According to r²SCAN, Sn4Sb in No. 88 has a calculated energy band gap of 0.00 eV.
At the r²SCAN level, ZrGe2 in No. 63 shows a calculated energy band gap of 0.00 eV. When it is measured, the band gap is 0 eV (oC12 (ZrSi2), a metal, no gap).
At the HSE level, MgZr4N6 in No. 5 shows a calculated energy band gap of 1.59 eV.
According to HSE, Li2In2AlGe2As in Cc has a calculated energy band gap of 0.82 eV.
At the G0W0 with spin-orbit coupling level, LuPO4 in No. 63 shows a calculated energy band gap of 8.79 eV. As measured, LuPO4 (I41/amd) has a band gap of 8.27 eV (approximate value).
According to HSE, Lu2Ge2O7 in No. 12 has a calculated energy band gap of 5.75 eV.
At the r²SCAN+rVV10 level, CdIn2Sn in No. 123 shows a calculated energy band gap of 0.00 eV.
At the r²SCAN level, Ca2Th3BAs3 in No. 193 shows a calculated energy band gap of 0.00 eV.
According to HSE, Cd4SeS3 in No. 215 has a calculated energy band gap of 1.90 eV.
According to HSE, NaCu3TiSe4 in No. 8 has a calculated energy band gap of 1.96 eV.
At the HSE level, MgAl2Te4 in No. 82 shows a calculated energy band gap of 2.93 eV.
At the DD-RSH-CAM level, B4O5N3H7 in No. 4 shows a calculated energy band gap of 8.88 eV.
At the r²SCANh level, CuScS2 in No. 62 shows a calculated energy band gap of 2.10 eV. Experimentally, CuScS2 (P3m1) has a band gap of 1.8 eV (optical absorption).
According to r²SCAN+rVV10, KSiAs in No. 186 has a calculated energy band gap of 0.91 eV.
According to r²SCAN+U, CuHg3O4 in No. 14 has a calculated energy band gap of 1.44 eV.
According to r²SCAN+D4, Ge6As2P6Se3 in P31m has a calculated energy band gap of 0.60 eV.
According to HSE, GaAl3O6 in No. 2 has a calculated energy band gap of 5.77 eV. When GaAl3O6 (alloy, R-3c) is measured, the band gap is 7.88 eV (film, XPS energy-loss onset).
At the HSE level, Cs2InGaTe4 in No. 15 shows a calculated energy band gap of 2.25 eV.
According to GGA-PBEsol, Hf2B2N in No. 166 has a calculated energy band gap of 0.00 eV.
According to HSE, TmMgAgAs2 in No. 156 (remark: 4f levels left out) has a calculated energy band gap of 1.20 eV.
At the HSEsol level, gamma-CuI shows a calculated energy band gap of 2.58 eV. When it is measured, the band gap is 3.1 eV (approximate value).
At the HSE level, LiInTi2O6 in No. 26 shows a calculated energy band gap of 4.78 eV.
According to HSEsol, Li3Au5S4 in No. 166 has a calculated energy band gap of 2.42 eV.
According to HSE, PbHfO3 in No. 148 has a calculated energy band gap of 3.94 eV. Experiment gives PbHfO3 (perovskite, Pbam) a band gap of 3.4 eV (optical measurement).
According to HSE, wurtzite LiF has a calculated energy band gap of 10.02 eV. In experiments on LiF (Fm-3m), the band gap is 13.7 eV (single crystal, optical absorption).
At the HSE level, BaLaThCu3Sb4 in No. 160 shows a calculated energy band gap of 0.00 eV.
According to DD-RSH-CAM with spin-orbit coupling, ZnBe4S5 in No. 82 has a calculated energy band gap of 4.75 eV.
At the HSE06+D3 level, monoclinic GaTe in No. 12 shows a calculated energy band gap of 1.53 eV. As measured, GaTe (C2/m) has a band gap of 1.8 eV (0 K).
At the HSE level, Cs3KSnO4 in No. 14 shows a calculated energy band gap of 4.03 eV.
According to SCAN, VO in No. 2 has a calculated energy band gap of 0.49 eV.
At the r²SCAN+rVV10 level, BaPrAuS3 in Cmcm (remark: 4f levels left out) shows a calculated energy band gap of 1.76 eV.
According to HSE, BaLa2NbN4F in No. 140 has a calculated energy band gap of 1.94 eV.